Computed values

formula & symmetry & system & method & remark & highest Γ-point phonon frequency [cm⁻¹] & experiment \\
\hline
monoclinic ordered Sn0.125Si0.875 & Cm & -0.8% (001) biaxial strain & GFN1-xTB (tight binding) & without LO-TO splitting & 477 & - \\
MgHg4SeTe4 & Imm2 & at 4 GPa & GAM & without LO-TO splitting & 270 & - \\
tetragonal GaAl6BN8 & P-4m2 & - & PBEsol & without LO-TO splitting & 818 & - \\
cubic CaZrCl6 & Fm-3m & - & rev-vdW-DF2 & without LO-TO splitting & 350 & - \\
zinc-blende BeS & F-43m & +3% biaxial strain in the (001) plane, other dimensions held & r2SCAN & without LO-TO splitting & 513 & - \\
B1 BaO & - & - & LDA & without LO-TO splitting & 106 & highest zone-centre phonon 146 cm⁻¹ (infrared TO mode) \\
tetragonal FrGaO2 & I-42d & -2.4% (001) biaxial strain & r2SCAN & without LO-TO splitting & 841 & - \\
monoclinic AgCuGa2S2Te2 & C2 & - & PET-OMAD-S+D3(BJ) (machine-learned potential) & without LO-TO splitting & 325 & - \\